fcc Pd
functional: DFT (PBEsol)
bulk modulus: 205 GPa
expt.: bulk modulus 189 GPa (fcc)

YLuO3 (P3m1)
functional: DFT (PBEsol)
bulk modulus: 159 GPa

trigonal Mo1 N2 Nb1 (No. 164)
functional: MACE-MPA-0 (machine-learned potential)
bulk modulus: 384 GPa

hexagonal B4 Nb1 Ti1 (No. 191)
functional: PET-OMAD-S (machine-learned potential)
bulk modulus: 245 GPa

rock-salt LuS (No. 225)
functional: DFT-LDA
bulk modulus: 122 GPa

rhombohedral Al1 Ga1 In2 O6 (No. 146)
functional: SevenNet-0 (machine-learned potential)
bulk modulus: 156 GPa

tetragonal ordered ZnS₀.₅Se₀.₅ (No. 123)
functional: SevenNet-l3i5 (machine-learned potential)
bulk modulus: 79 GPa

hexagonal ordered Si₀.₅Ge₀.₅ (No. 194)
functional: SCAN
bulk modulus: 83 GPa

monoclinic Al2 Li1 Na1 O4 (No. 12)
functional: SevenNet-l3i5+D3(BJ) (machine-learned potential)
bulk modulus: 146 GPa

Ba2YTaS6 (Fm-3m), at 4 GPa
functional: DFT (PBEsol)
bulk modulus: 91 GPa

rhombohedral Ba1 O6 Sc2 Sn1 (No. 146)
functional: MACE-MPA-0 (machine-learned potential)
bulk modulus: 125 GPa

zinc-blende CuI
functional: DFT (PBEsol)
bulk modulus: 48 GPa
expt.: bulk modulus 36.6 GPa (powder, high-pressure neutron diffraction)

hexagonal diamond Si
functional: Stillinger-Weber (force field)
bulk modulus: 101 GPa
expt.: Si (Fd-3m): bulk modulus 97.7 GPa

monoclinic Al1 Ga1 In1 P3 (No. 8)
functional: DFT (PBEsol)
bulk modulus: 79 GPa

TiHfCN (P4/mmm)
functional: PET-OMAD-S (machine-learned potential)
bulk modulus: 253 GPa

Ag4AuCuSn2 (Amm2)
functional: PET-OMat-S (machine-learned potential)
bulk modulus: 75 GPa

monoclinic Mo1 S2 Se2 W1 (No. 6)
functional: PET-OMAD-S+D3(BJ) (machine-learned potential)
bulk modulus: 77 GPa

cubic Pd2 Si1 (No. 225)
functional: DFT (PBEsol)
bulk modulus: 182 GPa

CdHgZnTe3 (P3m1)
functional: DFT (PBEsol)
bulk modulus: 44 GPa

orthorhombic Ge2 Hf1 O8 Si1 (No. 47)
functional: SevenNet-0 (machine-learned potential)
bulk modulus: 220 GPa

monoclinic C3 Si1 Zr2 (No. 8)
functional: PET-OMat-S (machine-learned potential)
bulk modulus: 170 GPa

InSe (Pnnm), on the lattice of InS
functional: MACE-MPA-0 (machine-learned potential)
remark: doubtful: it relaxed to a cell whose proportions differ from the given one's by over 8%
bulk modulus: 49 GPa
expt.: unstrained InSe (3-layer polytype, R3m): bulk modulus 35 GPa (ultrasonic measurement)

Li6MnCl8 (Fm-3m)
functional: MACE-MPA-0 (machine-learned potential)
bulk modulus: 34 GPa

trigonal Mg1 N2 Sn1 (No. 156), at the lattice parameters of MgGeN₂
functional: DFT-LDA
bulk modulus: 238 GPa